DFT results

Calculations on AlSiS3 (P-31m, No. 162) with r2SCAN+D4 yield a calculated electronic band gap of 2.18 eV.
With HSE06 hybrid DFT, we obtain for the (010) facet of Rb2PdPtO4 (Amm2, No. 38) (4.9 Å thick film) a calculated electronic band gap of 0.00 eV.
Calculations on the (100) facet of Pt3Au2Cu4 (C2/m, No. 12) (8.0 Å thick film) with r2SCAN meta-GGA yield a calculated electronic band gap of 0.00 eV.
Calculations on the (100) facet of Rh4Ni5 (I4/mmm, No. 139) (15.5 Å thick film) with HSE06 hybrid DFT yield a calculated electronic band gap of 0.00 eV.
With HSE06 hybrid DFT, we obtain for the (110) facet of MgIrRhAl (F-43m, No. 216) (8.5 Å thick film) a calculated electronic band gap of 0.00 eV.
Calculations on YAgAl4Ge2 (R-3m) with r2SCAN meta-GGA yield a calculated electronic band gap of 0.00 eV.
Calculations on the (001) facet of PdTeI (P42/mmc, No. 131) (8.4 Å thick film) with HSE06 hybrid DFT yield a calculated electronic band gap of 0.00 eV.
Calculations on the (11-20) facet of EuAuAs (P63/mmc, No. 194) (6.6 Å thick film) with HISS yield a calculated electronic band gap of 0.00 eV. As measured, bulk EuAuAs (P63/mmc) has a band gap of 0 eV (metallic, no gap).
Calculations on the (110) facet of HfWO4 (I41md, No. 109) (9.6 Å thick film) with WC (remark: doubtful: the gap is so narrow that the bands may be crossed or inverted) yield a calculated electronic band gap of 0.08 eV.
With HSE06 hybrid DFT, we obtain for the (100) facet of Sr2ZrTiO6 (I4/m, No. 87) (11.2 Å thick film) a calculated electronic band gap of 4.51 eV.
With LMBJ, we obtain for Mg2Hg2TeSe3 (Pm, No. 6) a calculated electronic band gap of 1.37 eV.
With PBEsol+DMFT, we obtain for FeCoPt (Cmcm, No. 63) a calculated electronic band gap of 0.00 eV.
Calculations on Nb4B2SnS (P-6m2, No. 187) with r2SCAN meta-GGA yield a calculated electronic band gap of 0.00 eV.
Calculations on the (10-11) facet of Sc3Zr2N4 (R-3m, No. 166) (5.5 Å thick film) with HSE06 hybrid DFT yield a calculated electronic band gap of 0.00 eV.
With r2SCAN+SOC, we obtain for Sc4Pt2AuAg (R-3m, No. 166) a calculated electronic band gap of 0.00 eV.
With HSE06 hybrid DFT, we obtain for the (010) facet of barium nickel fluoride (BaNiF4) (Cmc21, No. 36) (7.2 Å thick film) a calculated electronic band gap of 5.35 eV.
With HSE06 hybrid DFT, we obtain for RbCaVI5Cl (P1, No. 1) a calculated electronic band gap of 2.06 eV.
Calculations on BiAlTe3 (P21/m, No. 11) with HISS+SOC yield a calculated electronic band gap of 0.22 eV.
Calculations on the (100) facet of Sr2RuCuO6 (I4/m, No. 87) (5.2 Å thick film) with HSE06 hybrid DFT yield a calculated electronic band gap of 1.18 eV.
With HSEsol, we obtain for the (11-20) facet of La2ZnCrO6 (R-3, No. 148) (11.1 Å thick film) a calculated electronic band gap of 2.04 eV.
With HSEsol, we obtain for the (110) facet of NaCaCoH6 (F-43m, No. 216) (9.8 Å thick film) a calculated electronic band gap of 4.16 eV.
Calculations on the (100) facet of YMoN3 (Ama2, No. 40) (5.6 Å thick film) with HSE06 hybrid DFT yield a calculated electronic band gap of 2.27 eV.
With HSE06 hybrid DFT, we obtain for Ir8Ag5Rh (Amm2, No. 38) a calculated electronic band gap of 0.00 eV.
Calculations on the (10-11) facet of Ni2CuAl4 (R-3m, No. 166) (10.4 Å thick film) with HISS yield a calculated electronic band gap of 0.00 eV.
Calculations on the (100) facet of AgIn (P21/m, No. 11) (6.5 Å thick film) with HISS yield a calculated electronic band gap of 0.00 eV.
Calculations on PdAu6In (Fmmm) with MS-PBEl yield a calculated electronic band gap of 0.00 eV.
Calculations on the (101) surface of SrMnSb2 (P4/nmm) (4.1 Å film) with DFT (PBEsol) (remark: not the ground state) yield a calculated electronic band gap of 0.00 eV.
Calculations on the (100) facet of La2Ni2In (P4/mbm, No. 127) (3.8 Å thick film) with WC yield a calculated electronic band gap of 0.00 eV. As measured, bulk La2Ni2In (tetragonal Mo2FeB2 type, P4/mbm) has a band gap of 0 eV (metallic, no gap).
Calculations on InClBr2 (C2, No. 5) with HLE17 yield a calculated electronic band gap of 3.31 eV.
Calculations on the (001) facet of ZrSnO4 (C2/c, No. 15) (5.7 Å thick film) with HISS yield a calculated electronic band gap of 4.21 eV.
With r2SCAN+SOC, we obtain for the (001) surface of TiRh2 (Pnma) (15.6 Å film) a calculated electronic band gap of 0.00 eV.
With r2SCAN+rVV10, we obtain for the (110) facet of Pd4NiIn5 (P4/mmm, No. 123) (9.1 Å thick film) a calculated electronic band gap of 0.00 eV.